First-principles data

formula, space group, case, method, remark, result, expt.
ordered NiGe0.25Si0.75, R3, -, DFT-PBE, -, DOS near EF (about ±0.2 eV) 0.339 states/eV per atom, -
NbMoAs2, P-6m2, +2.4% shear strain between [1-100] and [11-20], DFT-PBE, -, calculated band gap Eg 0.00 eV, -
NiAs-type MoN, P63/mmc, -1% biaxial strain in the (0001) plane, DFT-PBEsol, -, DOS near EF (about ±0.2 eV) 0.457 states/eV per atom; average vF 7.121 10⁵ m/s; elastic strain energy 4.408 meV per atom; ⟨σ∥⟩ (tension positive) -7.099 GPa, -
ZnMn2Se4, Fd-3m, "+1.5% uniaxial strain along [001], other dimensions held", DFT-PBEsol, -, magnetization M 1.10 μ_B/atom, -
Pb2SnTiO6, R3m, -, DFT-HSE06, -, calculated direct band gap 4.154 eV, -
HfTi4C2N3, R3m, -1% biaxial strain in the (0001) plane, GFN1-xTB (tight binding), -, elastic strain energy 2.358 meV per atom; ⟨σ∥⟩ (tension positive) -4.626 GPa, -
rock-salt titanium carbide, -, +1% biaxial strain in the (111) plane, GFN1-xTB (tight binding), without LO-TO splitting, ω_max(Γ) 367 1/cm, -
cubic perovskite lanthanum aluminate, -, +2.25% shear strain between [110] and [001], DFT-PBE, -, mean NN distance 2.062 Å; minimum distance from O to its nearest neighbors 1.909 Å; largest O–ligand distance in the first coordination shell 1.909 Å, -
zirconium disilicide, Cmcm, -, r2SCAN+rVV10, -, DOS near EF (about ±0.2 eV) 0.221 states/eV per atom, -
Ga6SbBi5, Cm, -4.5% uniaxial strain along [010], DFT-PBEsol, doubtful, elastic strain energy 12.87 meV per atom, -
Pb3SnRu2O9, P4/mmm, +0.5% biaxial strain in the (110) plane, DFT-PBEsol, -, relative change in the (110) interplanar spacing -0.456 %, -
GaB7N6P2, Cm, -, PBE+D3(BJ), -, ρ 2.841 g/cc; mean NN distance 1.542 Å; unit-cell parameter a 28.01 Å; unit-cell edge length b 2.630 Å; c-axis length 4.632 Å; β angle of the conventional unit cell 93.43 degrees, -
Sr2HfZrO6, P4/mbm, -1.2% biaxial strain in the (001) plane, DFT-PBE, -, relative change in the (001) interplanar spacing 0.647 %, -
TiCoPtAl, Pmmm, "-2.4% biaxial strain in the (001) plane, other dimensions held", DFT-PBEsol, -, magnetization M 0.20 μ_B/atom, -
titanium orthosilicate, Cmmm, -, GW (G0W0 from PBE), -, calculated direct band gap 2.790 eV, -
Li2VNbS6, R-3, -, DFT-PBEsol, -, calculated band gap Eg 0.00 eV, -
Ga5AlAs6, P3m1, -0.8% uniaxial strain along [1-100], PBE+D3(BJ), -, calculated direct band gap 0.251 eV, -
ordered NiGe0.5Si0.5, Pmn2_1, -1% biaxial strain in the (010) plane, vdW-DF-C09, -, volume per atom 12.6 A^3/atom, -
δ-niobium nitride, -, -, AM05, -, DOS near EF (about ±0.2 eV) 0.483 states/eV per atom, -
Nb4Ir3P8, P-4m2, -, BLYP, doubtful: it includes the strain energy of another functional's geometry, heat of formation -0.30 eV/atom, -
InGa3Se3S, P3m1, -2% biaxial strain in the (0001) plane, PBE+D3(BJ), without LO-TO splitting, ω_max(Γ) 326 1/cm, -
Tl4AsF, R-3m, -, DFT-r2SCAN, doubtful, DOS near EF (about ±0.2 eV) 0.324 states/eV per atom, -
cubic SrSnO3, Pm-3m, -1% uniaxial strain along [111], DFT-PBE, -, volume per atom 13.8 A^3/atom, unstrained SrSnO3 (Pnma): volume = 13.07 Å³/atom (diffraction)
Pb5SSeTe3, I4mm, -, GFN1-xTB (tight binding), -, softest optical mode frequency at q = 0 (negative if unstable) -176.4 1/cm, -